Task: estimate the DFT-PBE result for MoCrO4 (molybdenum chromium oxide) (Cmm2, #35) (-1% uniaxial strain along [100]).
Answer: unit cell dimension a 6.483 Å, lattice parameter b 6.739 Å, lattice parameter c 2.883 Å, mass density 5.589 g cm⁻³, avg. NN distance rNN 1.941 Å and minimum first-shell distance around O 1.919 Å

Q: What does DFT (LDA) give for TaWCrC (tantalum tungsten chromium carbide) (P-3m1, #164) (+1.2% uniaxial strain along [0001])?
A: The unit cell dimension a is 2.966 Å, the lattice parameter c is 13.28 Å, the mass density is 14.08 g cm⁻³, the avg. NN distance rNN is 2.256 Å, the minimum first-shell distance around Cr is 2.613 Å and the d_max from Cr to its first coordination shell is 2.966 Å.

Q: What does DFT-PBE give for Au2PbSb2 (gold lead antimonide) (Cmcm, #63)?
A: The unit cell dimension a is 3.919 Å, the lattice parameter b is 12.51 Å, the lattice parameter c is 13.07 Å, the mass density is 8.757 g cm⁻³ and the avg. NN distance rNN is 2.664 Å.

Task: estimate the PBE+U result for Rb2VCrF8 (rubidium vanadium chromium fluoride) (P2/c, #13).
Answer: unit cell dimension a 7.689 Å, lattice parameter b 6.528 Å, lattice parameter c 10.88 Å and β angle of the conventional unit cell 135.0 deg

Q: What does DFT-r2SCAN give for AuTlSe2 (gold thallium selenide) (I-4m2, #119) (+1% biaxial strain in the (001) plane)?
A: The unit cell dimension a is 3.814 Å, the lattice parameter c is 14.32 Å, the mass density is 8.913 g cm⁻³, the avg. NN distance rNN is 2.719 Å, the minimum first-shell distance around Se is 2.519 Å and the d_max from Se to its first coordination shell is 2.519 Å.

Task: estimate the DFT-PBE result for LaIrSi3 (lanthanum iridium silicide) (I4mm, #107).
Answer: unit cell dimension a 4.298 Å, lattice parameter c 9.897 Å, mass density 7.545 g cm⁻³ and avg. NN distance rNN 2.550 Å
As measured, it has a = 4.278, c = 9.831 Å (BaNiSn3-type tetragonal, 300 K, powder neutron diffraction).

Q: What does DFT-PBE give for Cd4ZnSe4Te (R3m) (-1% uniaxial strain along [0001])?
A: The unit cell dimension a is 4.388 Å, the lattice parameter c is 53.33 Å, the mass density is 5.369 g cm⁻³, the avg. NN distance rNN is 2.638 Å, the minimum first-shell distance around Cd is 2.662 Å and the d_max from Cd to its first coordination shell is 2.837 Å.

Task: estimate the DFT-PBE result for Tl6VNbO8 (Amm2).
Answer: unit cell dimension a 11.13 Å, lattice parameter b 8.444 Å, lattice parameter c 7.440 Å, mass density 7.118 g cm⁻³, avg. NN distance rNN 2.093 Å and minimum first-shell distance around Tl 2.486 Å

Q: What does DFT-PBEsol give for C14 Laves phase Fe2Nb (P63/mmc, #194) (-3% biaxial strain in the (0001) plane) (remark: doubtful)?
A: The unit cell dimension a is 4.574 Å, the lattice parameter c is 7.940 Å, the mass density is 9.444 g cm⁻³, the avg. NN distance rNN is 2.420 Å, the minimum first-shell distance around Fe is 2.243 Å and the d_max from Fe to its first coordination shell is 2.399 Å.
Measurements on unstrained Fe2Nb (C14, P63/mmc) find a = 4.835, c = 7.88 Å.

Task: estimate the DFT-PBEsol result for InAlGa2AsSb3 (Cm, #8).
Answer: unit cell dimension a 14.37 Å, lattice parameter b 4.314 Å, lattice parameter c 7.485 Å, mass density 5.243 g cm⁻³, avg. NN distance rNN 2.583 Å and β angle of the conventional unit cell 100.0 deg

Q: What does DFT-r2SCAN give for the Ru-Pt-Cu-Al compound RuPtCu2Al8 (C222, #21) (-1.5% biaxial strain in the (001) plane)?
A: The unit cell dimension a is 4.929 Å, the lattice parameter b is 8.366 Å, the lattice parameter c is 8.645 Å, the mass density is 5.954 g cm⁻³, the avg. NN distance rNN is 2.520 Å and the minimum first-shell distance around Al is 2.542 Å.

Task: estimate the DFT-PBEsol result for LaScGe (lanthanum scandium germanide) (I4/mmm, #139).
Answer: unit cell dimension a 4.306 Å, lattice parameter c 16.04 Å, mass density 5.729 g cm⁻³ and avg. NN distance rNN 2.980 Å

Task: estimate the DFT-PBEsol result for ordered Mg0.4Zn0.6O (Imm2, #44) (+3.6% biaxial strain in the (010) plane).
Answer: unit cell dimension a 3.349 Å, lattice parameter b 15.62 Å, lattice parameter c 4.723 Å, mass density 4.366 g cm⁻³, avg. NN distance rNN 1.991 Å and minimum first-shell distance around Zn 1.985 Å

Task: estimate the DFT-r2SCAN result for Na3SbO4 (P-43n).
Answer: unit cell dimension a 6.194 Å, mass density 3.560 g cm⁻³, avg. NN distance rNN 2.056 Å, minimum first-shell distance around Sb 1.892 Å and d_max from Sb to its first coordination shell 1.892 Å

Q: What does DFT-PBEsol give for ordered W0.5Mo0.5 (Cmmm, #65)?
A: The unit cell dimension a is 3.146 Å, the lattice parameter b is 4.459 Å, the lattice parameter c is 4.433 Å, the mass density is 14.95 g cm⁻³, the avg. NN distance rNN is 2.718 Å and the minimum first-shell distance around W is 2.718 Å.

Task: estimate the DFT-PBEsol result for Cd2Zn6S5Se3 (P3m1).
Answer: unit cell dimension a 3.927 Å, lattice parameter c 26.01 Å, mass density 4.850 g cm⁻³ and avg. NN distance rNN 2.377 Å

Task: estimate the rev-vdW-DF2 result for MnSnN2 (manganese tin nitride) (P3m1, #156) (-0.75% biaxial strain in the (0001) plane).
Answer: unit cell dimension a 3.126 Å, lattice parameter c 6.865 Å, mass density 5.764 g cm⁻³, avg. NN distance rNN 1.924 Å, minimum first-shell distance around N 1.818 Å and d_max from N to its first coordination shell 1.862 Å

Task: estimate the DFT-r2SCAN result for Ti2CrN3 (P-3m1).
Answer: unit cell dimension a 2.991 Å, lattice parameter c 7.242 Å, mass density 5.616 g cm⁻³, avg. NN distance rNN 2.094 Å, minimum first-shell distance around Ti 2.103 Å and d_max from Ti to its first coordination shell 2.132 Å

Task: estimate the DFT-PBEsol result for Li2TaNbO6 (lithium tantalum niobium oxide) (R3, #146) (-1.2% uniaxial strain along [11-20]).
Answer: unit cell dimension a 5.131 Å, lattice parameter c 13.84 Å, mass density 6.103 g cm⁻³, avg. NN distance rNN 1.924 Å, minimum first-shell distance around Ta 1.901 Å and d_max from Ta to its first coordination shell 2.096 Å

Task: estimate the PBE+U result for α-nickel molybdate.
Answer: unit cell dimension a 9.687 Å, lattice parameter b 8.851 Å, lattice parameter c 7.756 Å and β angle of the conventional unit cell 114.1 deg
When it is measured, a = 9.592, b = 8.755, c = 7.655 Å (powder, X-ray diffraction, on the paper's own axes).

Q: What does DFT-PBEsol give for La3BePS4 (P-43m, #215) (+1.2% biaxial strain in the (111) plane)?
A: The unit cell dimension a is 6.102 Å, the mass density is 4.277 g cm⁻³, the avg. NN distance rNN is 2.451 Å, the minimum first-shell distance around S is 2.084 Å, the d_max from S to its first coordination shell is 2.098 Å and the (111) out-of-plane strain is -1.039 %.

Task: estimate the DFT (LDA) result for the Ag-Ni-Sn compound Ag5NiSn2 (Pmm2, #25) (+2.4% uniaxial strain along [001]).
Answer: unit cell dimension a 4.542 Å, lattice parameter b 5.644 Å, lattice parameter c 5.225 Å, mass density 10.36 g cm⁻³, avg. NN distance rNN 2.750 Å and minimum first-shell distance around Sn 2.669 Å

Q: What does PBE+D3(BJ) give for ordered Hf0.2Ti0.8Se2 (P-3m1, #164) (at 3 GPa)?
A: The unit cell dimension a is 3.479 Å, the lattice parameter c is 28.58 Å, the mass density is 6.429 g cm⁻³, the avg. NN distance rNN is 2.549 Å, the minimum first-shell distance around Hf is 2.621 Å and the d_max from Hf to its first coordination shell is 2.621 Å.

Task: estimate the DFT-PBEsol result for Cu8O3S (P-42m, #111).
Answer: unit cell dimension a 4.334 Å, lattice parameter c 8.955 Å, mass density 5.809 g cm⁻³, avg. NN distance rNN 1.856 Å, minimum first-shell distance around Cu 1.829 Å and d_max from Cu to its first coordination shell 1.842 Å

Task: estimate the DFT-r2SCAN result for ordered InP0.5As0.5 (Pmn21, #31).
Answer: unit cell dimension a 4.248 Å, lattice parameter b 8.502 Å, lattice parameter c 5.996 Å, mass density 5.146 g cm⁻³ and avg. NN distance rNN 2.578 Å

Q: What does DFT-PBEsol give for Ta2NbVC3 (tantalum niobium vanadium carbide) (R3m, #160) (at 10 GPa)?
A: The unit cell dimension a is 3.047 Å, the lattice parameter c is 29.23 Å, the mass density is 11.48 g cm⁻³ and the avg. NN distance rNN is 2.121 Å.

Q: What does DFT-PBE give for the Mn-Fe-Pt-Ni compound MnFePtNi (Pmm2, #25)?
A: The unit cell dimension a is 2.728 Å, the lattice parameter b is 3.584 Å, the lattice parameter c is 5.398 Å, the mass density is 11.47 g cm⁻³, the avg. NN distance rNN is 2.600 Å and the minimum first-shell distance around Mn is 2.596 Å.

Q: What does DFT-PBEsol give for ordered Si0.5Ge2.5N4 (I-4, #82) (+1.5% biaxial strain in the (001) plane)?
A: The unit cell dimension a is 6.899 Å, the lattice parameter c is 6.627 Å, the mass density is 5.299 g cm⁻³, the avg. NN distance rNN is 1.820 Å, the minimum first-shell distance around Ge is 1.847 Å and the d_max from Ge to its first coordination shell is 1.883 Å.

Task: estimate the DFT-PBEsol result for Li4CuAsF3 (P6/mmm) (at 1.5 GPa).
Answer: unit cell dimension a 5.088 Å, lattice parameter c 4.892 Å, mass density 3.379 g cm⁻³, avg. NN distance rNN 1.975 Å, minimum first-shell distance around As 2.446 Å and d_max from As to its first coordination shell 2.446 Å

Q: What does DFT-PBE give for Pt4Ni2CuAgAl8 (Imm2) (+2% biaxial strain in the (001) plane)?
A: The unit cell dimension a is 6.177 Å, the lattice parameter b is 6.264 Å, the lattice parameter c is 11.82 Å, the mass density is 9.331 g cm⁻³, the avg. NN distance rNN is 2.595 Å and the minimum first-shell distance around Al is 2.561 Å.

Q: What does DFT-PBE give for Co10BGe6 (P-31m, #162)?
A: The unit cell dimension a is 6.788 Å and the lattice parameter c is 4.964 Å.

Task: estimate the DFT-PBEsol result for InGa4P2Sb3 (R3m) (-1.5% biaxial strain in the (0001) plane).
Answer: unit cell dimension a 4.134 Å, lattice parameter c 51.81 Å, mass density 5.333 g cm⁻³, avg. NN distance rNN 2.474 Å, minimum first-shell distance around In 2.539 Å and d_max from In to its first coordination shell 2.816 Å